DFT results

In the lab, Ni3In (P63/mmc) shows a formation enthalpy of -47.1 kJ/mol (at 298 K). PBEsol gives L12 Ni$_3$In (compare: mixture) a volume in PBEsol of 12.48 Å³ per atom, a formation energy in PBEsol of -0.065 eV per atom and a largest moment on an atom in PBEsol of 0.25 μB.